First-principles data

InAlNa2Si4O12 (C2) by HSE06@PBE → computed widest band gap in the vicinity of the Fermi level 6.013 eV, computed occupied-unoccupied gap 6.013 eV
3C-gallium(III) phosphide by DFT-PBE → computed widest band gap in the vicinity of the Fermi level 1.578 eV, computed occupied-unoccupied gap 1.578 eV; vs measured: band gap 2.26 eV (300 K)
HfTiS4 (Pc), Cl substituting for S (site 4 of 4), 1 in 16 by DFT-PBEsol (remark: doubtful: the moment doesn't fit the electron count, so bands are partly filled on this k-mesh) → computed widest band gap in the vicinity of the Fermi level 0.366 eV, computed occupied-unoccupied gap 0.000 eV
lithium copper oxide (LiCuO) (Cmme), neutral O monovacancy (V(O)), cell size N_atoms = 24 by DFT-PBEsol → computed widest band gap in the vicinity of the Fermi level 1.492 eV, computed occupied-unoccupied gap 1.492 eV
Sr-Mg-Bi compound SrMg2Bi2 (P-3m1) by DFT-PBE → computed widest band gap in the vicinity of the Fermi level 0.416 eV, computed occupied-unoccupied gap 0.416 eV
cadmium zinc selenide (Cd3ZnSe4) (P-43m), S at the Se position (S(Se)), 1 of 16 replaced by HSE06@PBE → computed widest band gap in the vicinity of the Fermi level 1.588 eV, computed occupied-unoccupied gap 1.588 eV
Li2BaGeS4 (I-42m) by DFT (r2SCAN) → computed widest band gap in the vicinity of the Fermi level 2.580 eV, computed occupied-unoccupied gap 2.580 eV; vs measured: band gap 3.66 eV (powder)
lead(II) selenide (PbSe) (Cmcm) by rev-vdW-DF2 → computed widest band gap in the vicinity of the Fermi level 0.740 eV, computed occupied-unoccupied gap 0.740 eV; vs measured: PbSe (Fm-3m): band gap 0.28 eV (300 K, direct)